DFT results

intermetallic Rh<sub>2</sub>Ni (space group P-3m1) by MACE-MPA-0 (machine-learned potential) => K<sub>0</sub> 249 GPa
Ag<sub>2</sub>KPS<sub>4</sub> (space group I-42m), ε<sub>biax</sub> = +2% in the (100) plane by B3LYP => calculated bandgap 2.7 eV [experiment: unstrained Ag2KPS4 (I-42m): band gap = 2.92 eV (powder, optical absorption edge)]
thallium lithium indium chloride (Tl<sub>2</sub>LiInCl<sub>6</sub>) (space group P-3m1), under uniaxial strain of +2% in the [0001] direction by HSE06@PBE => calculated bandgap 4.9 eV
yttrium orthoaluminate (YAlO<sub>3</sub>) (space group P3m1) by PBE => volume per atom 13 A^3/atom [experiment: YAlO3 (P63/mmc): volume = 12.34 Å³/atom (diffraction)]